DFT results

compound; space group; system; functional; remark; result; expt.
MgAg2Al2; C2/m; at 3 GPa; EAM (force field); "doubtful: it relaxed to a cell whose proportions differ from the given one's by over 8%; without LO-TO splitting"; maximum zone-center phonon frequency (no LO-TO splitting) 268 cm-1; -
RuCuO3; Pmmm; -; GGA-PBEsol; -; wavenumber of the lowest-lying optical phonon at the Brillouin zone centre (negative if imaginary) 96.79 cm-1; -
AgTlGeBr6; P312; -; AM05; -; formation enthalpy -0.54 eV atom⁻¹; -
zinc-blende ZnSe; -; -; GGA-PBEsol; doubtful; "mean high-frequency relative permittivity 7.431; mean long-wavelength refractive index 2.726"; electronic permittivity 5.9, refractive index 2.4 (at 2500 nm)
ScTe; P63/mmc; -0.8% biaxial strain in the (0001) plane; r²SCAN; -; "lattice parameter a 4.098 Å; lattice constant c 13.87 Å; mass density 5.683 g/cc; mean NN distance 2.913 Å; shortest Te nearest-neighbour distance 2.893 Å; longest Te bond length in the first coordination shell 2.974 Å"; "unstrained ScTe (P63/mmc): a = 4.097, c = 13.602 Å (293 K, diffraction); unstrained ScTe (hexagonal, P63/mmc): density 5.65 g/cm³ (298 K)"
Fe3Ni3SbAs2; P-62m; -; GGA-PBEsol; not the ground state; "density of states N(E) averaged over approximately EF ± 0.4 eV 0.870 states/eV per atom; degree of spin polarisation around EF -47.96 %; Voigt–Reuss–Hill shear modulus 35.07 GPa; VRH Young's modulus 97.71 GPa; elastic stiffness constant C11 220.6 GPa; elastic stiffness constant C12 130.2 GPa"; -
ScRuZn2; I4/mmm; -; r²SCAN; -; "phonon-limited basal-plane resistivity at 300 K 13.86 uOhm cm; c-axis resistivity due to electron-phonon scattering at 300 K 19.47 uOhm cm; λ 0.313; electron mean free path at 300 K 8.803 nm"; -
LuAuO2; P63/mmc; -; MACE-MPA-0 (machine-learned potential); -; "elastic stiffness constant C44 22.13 GPa; ν (Hill average) 0.354"; -
Ga4P3As; Amm2; -; GGA-PBEsol; -; cell volume per atom 20.7 Å³ per atom; -
Ag5Sn; C2; -; MACE-MPA-0 (machine-learned potential); -; formation enthalpy -0.01 eV atom⁻¹; -
GaBP2; P-4m2; +0.5% [001] uniaxial strain; GGA-PBEsol; without LO-TO splitting; maximum zone-center phonon frequency (no LO-TO splitting) 674 cm-1; -
Ti2InC; P63/mmc; under biaxial strain of +2.4% in the (10-10) plane; r²SCAN; -; "lattice constant c 14.48 Å; mass density 5.925 g/cc; mean NN distance 2.356 Å; shortest In nearest-neighbour distance 3.087 Å; longest In bond length in the first coordination shell 3.207 Å; out-of-plane strain ε⊥ for the (10-10) orientation -0.919 %"; "unstrained Ti2InC (MAX phase, P63/mmc): a = 3.13, c = 14.06 Å; unstrained Ti2InC (P63/mmc): density 6.2 g/cm³ (theoretical density from lattice parameters)"
HgMn3STe3; Amm2; -; PBEsol+DMFT; not the ground state; "largest lasting magnetic moment of any d shell in the paramagnetic regime 4.400 μ_B; maximum instantaneous local moment of a d shell 4.449 μ_B"; -
YHfRuAg; P4mm; -; GGA-PBEsol; -; cell volume per atom 19.5 Å³ per atom; -
ordered GaP0.75Sb0.25; P-43m; -; PBEsol+D3(BJ); -; cell volume per atom 21.8 Å³ per atom; -
Sc6TaO12; R-3; -; r²SCAN; -; cell volume per atom 11.4 Å³ per atom; -
α-V2O5; Pmmn; +2.25% shear strain between [010] and [100]; r²SCAN; without LO-TO splitting; maximum zone-center phonon frequency (no LO-TO splitting) 1054 cm-1; unstrained V2O5 (Pmmn): highest zone-centre phonon 992 cm⁻¹ (Raman spectroscopy)
ZrTi4NbN6; P3m1; -; optB88-vdW; doubtful: it includes the strain energy of another functional's geometry; formation enthalpy -1.79 eV atom⁻¹; -
Cs2Ca2Br5Cl; Amm2; -; GGA-PBEsol; -; cell volume per atom 34.7 Å³ per atom; -
BeCu2GeTeSe3; P1; -; r²SCAN; -; calculated electronic band gap 0.38 eV; -
CuGaI4; I-4; external pressure of 2 GPa; r²SCAN; -; cell volume per atom 33.1 Å³ per atom; CuGaI4 (I-4) at ambient pressure: volume 35.91 Å³/atom (diffraction)
AlBiO3; C2/m; -; GW (G0W0 from r2SCAN); -; calculated electronic band gap 4.10 eV; -
BaCa3SbTe2Cl; Immm; -; GGA-PBEsol; -; cell volume per atom 33.1 Å³ per atom; -
BeZnPb2N4; I-4; -; PET-MAD-S 1.6+D3(BJ) (machine-learned potential); -; "elastic stiffness constant C44 96.78 GPa; ν (Hill average) 0.289; polycrystalline P-wave velocity 5.136 km s⁻¹; aggregate shear-wave velocity VS 2.796 km s⁻¹; Debye temperature from elastic constants 393.8 K"; -